First-principles data

r²SCAN gives tetragonal Sc2Sb (P4/nmm) a volume per atom of 23.2 Å³/atom. In experiments on it, the volume is 23.09 Å³/atom (293 K, diffraction).
HSE06 predicts that orthorhombic MnFe2PtNi4 (Amm2) has a calculated band gap of 0.00 eV.